DFT results

Compound & Symmetry & Case & lab value & Theory & Remark & Result \\
\hline
HfPtS2Te2 & - & free-standing 2D crystal, +1.5% uniaxial strain along a shortest lattice vector, other dimensions held & - & PET-OMat-S (machine-learned potential) & - & strain-induced change in total energy 1.597 meV atom⁻¹; uniaxial membrane stress (negative in compression) 0.891 N/m \\
EuZnSiSe4 & Ama2 & -0.5% biaxial strain in the (010) plane & - & LDA & - & mean atomic volume 23.4 Å³ per atom \\
ordered WS0.25Se1.75 & P3m1 & - & - & PET-OMat-S (machine-learned potential) & doubtful: it includes the strain energy of another functional's geometry & formation energy -0.55 eV/atom \\
Ga4In2N3Sb3 & Cm & - & - & r²SCAN & - & In-site bond distance averaged over the first neighbor shell 2.189 Å \\
fcc Ti & - & -1.5% biaxial strain in the (110) plane & unstrained Ti (P63/mmc): volume 17.64 Å³/atom (diffraction) & EAM (force field) & - & mean atomic volume 17.5 Å³ per atom \\
TaVCN & P31m & -1.5% uniaxial strain along [11-20] & - & r²SCAN & - & c-axis length 5.520 Å; D_calc 10.71 g/cc; average nearest-neighbor distance ⟨dNN⟩ 2.127 Å; minimum first-shell distance around V 2.095 Å; largest V–ligand distance in the first coordination shell 2.141 Å; average strain perpendicular to the loading direction 0.332 % \\
CoPt6Si & P4/mmm & - & - & SevenNet-0 (machine-learned potential) & - & mean atomic volume 14.9 Å³ per atom \\
ordered Ge0.5Si0.5O2 & Cmmm & at 3 GPa & - & PBE0@PBE & - & computed E_gap 5.97 eV \\
AuCuSn2 & P-6m2 & +0.8% biaxial strain in the (0001) plane & - & MACE-MPA-0 (machine-learned potential) & - & strain-induced change in total energy 0.981 meV atom⁻¹; average in-plane stress (σxx + σyy)/2 (tensile > 0) 0.903 GPa \\
Hf4NbN5 & Immm & - & - & PET-OMat-S (machine-learned potential) & - & lowest zone-center optical phonon frequency (negative if imaginary) 79.54 cm^-1 \\
Zr3CrN4 & Pm-3m & on the lattice of HfZr3N4 & - & SCAN & - & near-Fermi-level density of states (DOS, window half-width ≈ 0.2 eV) 0.305 states/eV per atom; spin polarization around the Fermi energy 15.03 %; largest on-site spin moment 3.351 μ_B \\
WCrO6 & P6/mmm & - & - & LDA & - & formation energy -1.99 eV/atom \\